DFT results

## Nd₂FeO₄ (#139)
SevenNet-0 (machine-learned potential) results
remark: without LO-TO splitting
ω_max(Γ): 475 cm^-1

## YLi₂B₂C (#139)
PBEsol results
mass per unit volume: 3.013 g/cm³
nearest-neighbor distance averaged over all atoms: 1.928 Å
a: 3.525 Å
c lattice constant: 12.10 Å
mean bond length between the Li site and its 4 nearest neighbours: 2.366 Å

## Co₃Cd₂C (#212)
PBE results
total magnetic moment per atom: 0.3 Bohr magnetons per atom

## Nb₂O₅ (#10)
PBEsol results
remark: without LO-TO splitting
ω_max(Γ): 807 cm^-1
observed: highest zone-centre phonon 995 cm⁻¹ (H, 298 K)

## In₄GaAlN₆ (#8), uniaxial [100] strain of -3.6%
PBEsol results
hole conductivity effective mass (directional harmonic mean): 0.210 m₀
strain energy: 10.91 meV per atom
longitudinal stress in uniaxial tension (+) or compression (−): -6.691 GPa

## L10 NiFe (#123), uniaxial [001] strain of -0.75%
PET-OMat-S (machine-learned potential) results
average volume per atom: 11 Å3/atom
observed: unstrained NiFe (P4/mmm): volume 11.49 Å³/atom (diffraction)

## PdNi3Ag2Sn2 (Pm)
r²SCAN results
remark: doubtful: it includes the strain energy of another functional's geometry
formation energy: 0.0 eV per atom

## ScGa₂AlO₆ (#146)
r²SCAN results
θD from elastic constants: 687.1 K

## Bi₃GaO₆ (#146)
PBE results
average volume per atom: 15 Å3/atom

## PbSnO₃ (#99)
LDA results
average ε∞: 5.950

## hexagonal diamond Si, uniaxial [11̄00] strain of -1.2%
PBE results
average volume per atom: 20 Å3/atom
observed: unstrained Si (Fd-3m): volume 20.02 Å³/atom (diffraction)

## PdTi₃Ge₂Si₂ (#6)
PBE results
average volume per atom: 16 Å3/atom

## Fe₂PtPd (#65)
PBEsol results
total magnetic moment per atom: 1.6 Bohr magnetons per atom

## α-Fe
PBE results
N(EF): 0.947 states/eV per atom
average Fermi velocity: 4.176 10⁵ m/s
spin polarization near EF: 48.75 %
largest on-site spin moment: 2.190 μB
observed: ordered moment 2.2 μB (for Fe, polarized neutron diffraction)

## BaSrNb₂O₆ (#123)
PBE results
D(E) averaged from about 0.2 eV below to about 0.2 eV above EF: 0.265 states/eV per atom

## SbSI (Pnma), +0.75% uniaxial strain along [001]
PBE+D3(BJ) results
strain energy: 0.106 meV per atom
longitudinal stress in uniaxial tension (+) or compression (−): 0.181 GPa

## In₄CN₃ (#221)
PET-MAD-S 1.6 (machine-learned potential) results
polycrystalline shear modulus in the Voigt-Reuss-Hill approximation: 90.00 GPa
polycrystalline Young's modulus (Hill): 230.4 GPa
elastic constant C11: 270.0 GPa
elastic constant C12: 126.7 GPa
elastic constant C44: 104.8 GPa
VRH Poisson's ratio: 0.280

## Ca₂BiTaO₆ (#25)
r²SCAN results
remark: without LO-TO splitting
ω_max(Γ): 808 cm^-1

## wurtzite MgO (P63mc), -1.5% biaxial strain in the (11-20) plane
PBEsol results
a: 3.278 Å
c lattice constant: 4.940 Å
mass per unit volume: 2.867 g/cm³
nearest-neighbor distance averaged over all atoms: 1.965 Å
shortest Mg nearest-neighbour distance: 1.965 Å
longest Mg bond length in the first coordination shell: 1.990 Å
observed: unstrained MgO (periclase, Fm-3m): density 3.58 g/cm³ (298 K)

## Ta₂O₅ (#65), +1.6% (001) biaxial strain
HSE06@PBE results
computed band-gap energy: 4.0 eV
observed: unstrained Ta2O5 (phase not stated): band gap 4.0 eV (approximate)

## EuAu₄Sb₁₂ (#204)
PBE+U results
total magnetic moment per atom: 0.4 Bohr magnetons per atom

## ScBiO₂Te (#107), -3% biaxial strain parallel to (110), zero out-of-plane strain
PBEsol results
minimum optical phonon frequency ω_min at the Γ point (imaginary modes negative): 72.76 cm^-1

## CaHfPt2 (Amm2)
vdW-DF-C09 results
computed band-gap energy: 0.0 eV

## Hf₂ZrSe₄Te₂ (#12), +3% (100) biaxial strain
PBE+D3(BJ) results
remark: doubtful
D(E) averaged from about 0.2 eV below to about 0.2 eV above EF: 0.118 states/eV per atom